Calculations on an arsenic substitutional on carbon in cubic Si$_{7}$C (P$\bar{4}$3m) (1 out of 4) with DFT (PBE) yield a length of lattice vector a of 5.263 Å, an average bond length at the dopant site (4 nearest neighbors) of 2.501 Å and a relative variation of the volume per atom of 4.002 %. With DFT (PBE), we obtain for monoclinic In$_{5}$P$_{3}$As$_{2}$ (Cm) a length of lattice vector a of 14.18 Å, a cell length b of 4.279 Å, a c of 10.48 Å, a calculated density of 4.904 g/cc, a mean distance to the closest neighbouring atom of 2.601 Å and a conventional unit cell angle β of 119.5 deg. With DFT (PBE), we obtain for hexagonal FeBC (P6$_{3}$mc) a length of lattice vector a of 2.724 Å, a c of 7.521 Å, a calculated density of 5.406 g/cc, a mean distance to the closest neighbouring atom of 1.750 Å and a shortest interatomic distance of 1.608 Å. With DFT-LDA, we obtain for a tin substitutional on gallium (site 1 of 5) in monoclinic Ga$_{5}$AlP$_{5}$As (Pm) (1 out of 10) a length of lattice vector a of 6.731 Å, a cell length b of 3.887 Å, a c of 9.441 Å, an average bond length at the dopant site (4 nearest neighbors) of 2.519 Å and a relative variation of the volume per atom of 2.322 %. With PBE+D3(BJ), we obtain for rhombohedral Bi$_{2}$Te$_{2}$Se (R3m) a length of lattice vector a of 4.309 Å and a c of 29.52 Å. With r2SCAN meta-GGA, we obtain for Si substituting for Sb (site 1 of 4) in GaAl3Sb4 (R3m) (1 in 16) a length of lattice vector a of 4.336 Å, a c of 42.66 Å, an average bond length at the dopant site (4 nearest neighbors) of 2.465 Å and a relative variation of the volume per atom of -1.589 %. With r2SCAN meta-GGA, we obtain for a bismuth substitutional on tin (next to 3 Ge and 1 Si) in trigonal Si$_{2}$GeSn (P3m1) (with 25% bismuth) a length of lattice vector a of 4.076 Å, a c of 13.78 Å, an average bond length at the dopant site (4 nearest neighbors) of 2.760 Å and a relative variation of the volume per atom of 2.460 %. Calculations on rhombohedral HfTi$_{4}$N$_{5}$ (R$\bar{3}$m) with DFT (PBEsol) yield a length of lattice vector a of 3.025 Å and a c of 36.85 Å. Calculations on a germanium substitutional on aluminum (next to 8 Co) in tetragonal TiCo$_{7}$Al$_{6}$ (P4/mmm) (with 8.33% germanium) with DFT (PBE) yield a length of lattice vector a of 2.895 Å, a c of 19.85 Å, an average bond length at the dopant site (8 nearest neighbors) of 2.470 Å and a relative variation of the volume per atom of 0.332 %. With DFT (PBEsol), we obtain for Co substituting for Si (site 3 of 5) in SnSi5 (P3m1) (1 in 20) a length of lattice vector a of 3.943 Å, a c of 9.631 Å, an average bond length at the dopant site (4 nearest neighbors) of 2.184 Å and a relative variation of the volume per atom of -2.572 %. Calculations on monoclinic SiGe (Cm) with DFT (PBEsol) yield a length of lattice vector a of 6.809 Å, a cell length b of 3.931 Å and a c of 16.19 Å. Calculations on trigonal Sn$_{3}$C$_{2}$Ge (P3m1) with DFT (PBEsol) yield a length of lattice vector a of 3.753 Å, a c of 9.626 Å, a calculated density of 6.403 g/cc, a mean distance to the closest neighbouring atom of 2.261 Å and a shortest interatomic distance of 2.189 Å. Calculations on IrPtSi2 (Pmn21) with r2SCAN meta-GGA yield a length of lattice vector a of 3.546 Å, a cell length b of 5.446 Å and a c of 6.048 Å. Calculations on a carbon substitutional on nitrogen in delta′-dititanium nitride (with 10% carbon) with DFT (PBEsol) yield a length of lattice vector a of 4.115 Å, a c of 8.789 Å, an average bond length at the dopant site (6 nearest neighbors) of 2.069 Å and a relative variation of the volume per atom of 0.604 %. With DFT (PBE), we obtain for a silver substitutional on zinc in tetragonal BeZnO$_{2}$ (I$\bar{4}$2d) (1 out of 10) a length of lattice vector a of 4.345 Å, a c of 7.958 Å, an average bond length at the dopant site (4 nearest neighbors) of 2.175 Å and a relative variation of the volume per atom of 1.370 %. With DFT (PBE), we obtain for thortveitite-type yttrium disilicate a length of lattice vector a of 6.914 Å, a cell length b of 9.063 Å, a c of 4.782 Å and a conventional unit cell angle β of 102.0 deg. When it is measured, a = 6.873, b = 8.97, c = 4.718 Å (298 K, on the paper's own axes). With DFT (PBEsol), we obtain for a chlorine substitutional on oxygen (next to 1 Mg and 3 Zn) in trigonal Mg$_{2}$CdZnO$_{4}$ (P3m1) (with 25% chlorine) a length of lattice vector a of 3.393 Å, a c of 12.33 Å, an average bond length at the dopant site (4 nearest neighbors) of 2.592 Å and a relative variation of the volume per atom of 19.09 %. With r2SCAN meta-GGA, we obtain for a tungsten substitutional on hafnium in trigonal HfTi$_{2}$N$_{3}$ (P$\bar{3}$m1) (1 out of 4) a length of lattice vector a of 3.059 Å, a c of 7.489 Å, an average bond length at the dopant site (6 nearest neighbors) of 2.221 Å and a relative variation of the volume per atom of -1.281 %. With PBE+D3(BJ), we obtain for NbBiCl (P3m1) a length of lattice vector a of 3.235 Å, a c of 7.503 Å, a calculated density of 8.237 g/cc, a mean distance to the closest neighbouring atom of 2.697 Å and a mean layer spacing of 7.503 Å. With DFT (PBE), we obtain for nickeline (nickel arsenide) a length of lattice vector a of 3.648 Å, a c of 5.050 Å, a calculated density of 7.626 g/cc, a mean distance to the closest neighbouring atom of 2.455 Å and a shortest interatomic distance of 2.455 Å. In experiments on it, a = 3.61, c = 5.03 Å (NiAs type, composition may deviate from nominal) and the density is 7.8 g/cm³ (niccolite, specific gravity). Calculations on rhombohedral Sn$_{2}$SSe (R$\bar{3}$m) with DFT (PBEsol) yield a length of lattice vector a of 4.135 Å, a c of 20.19 Å, a calculated density of 5.807 g/cc, a mean distance to the closest neighbouring atom of 2.900 Å and a shortest interatomic distance of 2.879 Å. Calculations on monoclinic SnSi$_{3}$Ge$_{4}$ (Cm) with r2SCAN meta-GGA yield a length of lattice vector a of 14.97 Å, a cell length b of 4.001 Å and a c of 6.954 Å. Calculations on an indium substitutional on zinc (site 4 of 5) in rhombohedral Zn$_{5}$S$_{4}$Se (R3m) (1 out of 20) with DFT (PBEsol) yield a length of lattice vector a of 3.844 Å, a c of 47.58 Å, an average bond length at the dopant site (4 nearest neighbors) of 2.604 Å and a relative variation of the volume per atom of 2.233 %. With DFT (PBEsol), we obtain for a magnesium substitutional on scandium in rhombohedral scandium aluminate (R3c) (1 out of 8) a length of lattice vector a of 5.071 Å, a c of 13.07 Å, an average bond length at the dopant site (6 nearest neighbors) of 2.122 Å and a relative variation of the volume per atom of -0.513 %. Calculations on Al2S3 (Cc) with r2SCAN meta-GGA yield a length of lattice vector a of 11.29 Å, a cell length b of 6.472 Å and a c of 7.036 Å. Calculations on rhombohedral TaMo (R$\bar{3}$m) with r2SCAN meta-GGA yield a length of lattice vector a of 9.164 Å and a c of 5.516 Å. Calculations on monoclinic InGa$_{2}$AlO$_{6}$ (Cm) with DFT (PBE) yield a length of lattice vector a of 12.74 Å, a cell length b of 3.139 Å, a c of 5.962 Å, a calculated density of 5.388 g/cc, a mean distance to the closest neighbouring atom of 1.873 Å and a conventional unit cell angle β of 102.7 deg. With DFT (PBEsol), we obtain for a lead substitutional on aluminum in monoclinic strontium aluminum tantalate (C2/m) (1 out of 4) a length of lattice vector a of 9.729 Å, a cell length b of 5.593 Å, a c of 5.633 Å, an average bond length at the dopant site (6 nearest neighbors) of 2.183 Å and a relative variation of the volume per atom of 5.718 %. With DFT (PBEsol), we obtain for trigonal Mg$_{3}$Pb$_{3}$S$_{5}$Se (P3m1) a length of lattice vector a of 3.926 Å and a c of 19.73 Å. With PBE+D3(BJ), we obtain for monoclinic PtSSe (C2/m) a length of lattice vector a of 11.53 Å, a cell length b of 3.671 Å and a c of 6.343 Å. Calculations on InGaAl2N4 (P-42m) with DFT-LDA yield a length of lattice vector a of 4.525 Å and a c of 4.508 Å. Calculations on HfVSi4 (Pm) with DFT (PBE) yield a length of lattice vector a of 3.563 Å, a cell length b of 3.604 Å, a c of 7.134 Å, a calculated density of 6.398 g/cc, a mean distance to the closest neighbouring atom of 2.520 Å and a mean interatomic distance between hafnium and its 10 nearest neighbouring atoms of 2.777 Å.